{"formula": "orthorhombic Tl₂BiSbO₈", "sg": "Immm, #71", "xc": "SCAN0", "theoretical direct gap Eg,dir [eV]": 1.056}
{"formula": "AlAsO4", "sg": "Cmcm", "xc": "LDA", "remark": "doubtful: it includes the strain energy of another functional's geometry", "E_form [eV/atom]": -2.16, "observed": "AlAsO4 (P3121): formation enthalpy -1431.1 kJ/mol (298.15 K)"}
{"formula": "tetragonal Pb₃In₂O₅Se", "sg": "P4/mmm, #123", "case": "in the Ba₃In₂O₅Se lattice", "xc": "r2SCAN", "harmonic mean of the directional hole effective masses [m₀]": 0.458}
{"formula": "hexagonal YPt₂Sn", "sg": "P6₃/mmc, #194", "case": "-1.5% strain applied along the [1-100] axis", "xc": "PBEsol", "density of states within about 0.2 eV of the Fermi energy [states/eV per atom]": 0.440, "energy relative to the unstrained structure [meV atom⁻¹]": 2.101, "uniaxial stress (+ tensile, − compressive) [GPa]": -2.319}
{"formula": "rhombohedral LiLuTe₂", "sg": "R-3m, #166", "xc": "PBEsol", "frequency of the lowest Γ-point optical mode (negative values denote imaginary frequencies) [cm-1]": 94.90, "average high-frequency dielectric constant": 9.136, "mean long-wavelength refractive index": 3.023, "birefringence Δn (ne − no)": -0.351}
{"formula": "rhombohedral CdZnSSe", "sg": "R3m, #160", "case": "[1-100]–[0001] shear strain: +2.25%", "xc": "Stillinger-Weber (force field)", "energy relative to the unstrained structure [meV atom⁻¹]": 1.209, "shear stress [GPa]": 0.728}
{"formula": "tetragonal WCo₃Si₅", "sg": "I-4m2, #119", "case": "under biaxial strain of +1.6% in the (001) plane, other dimensions fixed", "xc": "r2SCAN", "density of states within about 0.2 eV of the Fermi energy [states/eV per atom]": 0.268, "energy relative to the unstrained structure [meV atom⁻¹]": 9.417, "half-trace of the in-plane stress tensor (compression negative) [GPa]": 6.972}
{"formula": "orthorhombic Hf₂TiNi₄Ge₄", "sg": "Immm, #71", "case": "uniaxial strain ∥ [010]: +1.6%, transverse dimensions constant", "xc": "r2SCAN", "density of states within about 0.4 eV of the Fermi energy [states/eV per atom]": 0.417, "energy relative to the unstrained structure [meV atom⁻¹]": 2.913, "uniaxial stress (+ tensile, − compressive) [GPa]": 4.032}
{"formula": "triclinic C₁₄H₁₄N₄O₆", "sg": "P-1, #2", "case": "under an applied pressure of 2 GPa", "xc": "r²SCAN+D3(BJ)", "mean atomic volume [Å³/atom]": 8.0, "observed": "C14H14N4O6 (P-1) at ambient pressure: volume 8.87 Å³/atom (100 K, diffraction)"}
{"formula": "orthorhombic CdHgZn₂Te₄", "sg": "Aem2, #39", "case": "ordered Cm structure with 62% unlike-atom pairs", "xc": "PBEsol", "harmonic mean of the directional hole effective masses [m₀]": 0.116, "energy difference ΔE with respect to the Pm arrangement having 46% dissimilar-atom pairs [meV atom⁻¹]": -2.067}
{"formula": "tetragonal Na₅PO₄Te", "sg": "P4/nmm, #129", "xc": "BEEF-vdW", "remark": "without LO-TO splitting", "maximum zone-center phonon frequency (no LO-TO splitting) [cm-1]": 994}
{"formula": "chalcopyrite CuBSe₂", "xc": "PBEsol", "E_form [eV/atom]": -0.13}
{"formula": "CdGa4As4Se", "sg": "R3m", "xc": "r2SCAN", "length of lattice vector a [Å]": 4.043, "lattice parameter c [Å]": 50.44, "mass density [g/cm³]": 5.371, "avg. NN distance rNN [Å]": 2.470}
{"formula": "MgAgAlSe3", "sg": "Cm", "case": "-3% uniaxial strain along [010]", "xc": "PET-OMat-S (machine-learned potential)", "mean atomic volume [Å³/atom]": 25.6}
{"formula": "rhombohedral Hg₅Mg₂Se₇", "sg": "R-3m, #166", "xc": "PBEsol", "density of states within about 0.4 eV of the Fermi energy [states/eV per atom]": 0.355}
{"formula": "hexagonal HfO", "sg": "P-62m, #189", "xc": "MACE-MPA-0 (machine-learned potential)", "mean atomic volume [Å³/atom]": 12.6}
{"formula": "triclinic Na₂Mo₂O₇", "sg": "P-1, #2", "xc": "HSE06", "remark": "doubtful", "harmonic mean of the directional hole effective masses [m₀]": 3.985}
{"formula": "cubic Mn₃Si", "sg": "Pm-3n, #223", "xc": "HISS", "theoretical bandgap energy [eV]": 0.00, "observed": "Mn3Si (Fm-3m): band gap 0 eV (metallic, no gap)"}
{"formula": "hexagonal RbKNaSb", "sg": "P6₃mc, #186", "xc": "SOGGA", "harmonic mean of the directional hole effective masses [m₀]": 0.668, "Hill-averaged shear modulus GH [GPa]": 9.13, "Young's modulus (Voigt–Reuss–Hill average) [GPa]": 22.66, "stiffness matrix element C11 [GPa]": 30.43, "stiffness matrix element C12 [GPa]": 9.39}
{"formula": "tetragonal Hf₈Pt", "sg": "I4/mmm, #139", "xc": "r2SCAN", "mean atomic volume [Å³/atom]": 21.0}
{"formula": "rhombohedral PdAgSn₆", "sg": "R-3, #148", "xc": "r2SCAN", "mass density [g/cm³]": 7.695, "avg. NN distance rNN [Å]": 2.702, "length of lattice vector a [Å]": 6.660, "lattice parameter c [Å]": 15.61, "Ag-site bond length averaged over the 6 nearest neighbours [Å]": 2.858}
{"formula": "rhombohedral BN", "case": "under an applied pressure of 3 GPa", "xc": "optB88-vdW", "electron band mass [m₀]": 0.49}
{"formula": "triclinic C₁₄H₈AuP₆O₂", "sg": "P-1, #2", "case": "under an applied pressure of 3 GPa", "xc": "HSE06+D3(BJ)", "mean atomic volume [Å³/atom]": 11.0}
{"formula": "ScBi2Sb", "sg": "Cmc21", "xc": "MACE-MPA-0 (machine-learned potential)", "remark": "doubtful: it relaxed to a cell whose proportions differ from the given one's by over 8%", "Hill-averaged shear modulus GH [GPa]": 11.63, "Young's modulus (Voigt–Reuss–Hill average) [GPa]": 32.16, "Poisson's ratio (Hill)": 0.382, "longitudinal sound speed in the polycrystalline material [km/s]": 2.639, "transverse elastic wave velocity in the polycrystal [km/s]": 1.153, "elastic-constant Debye temperature TD [K]": 128.0}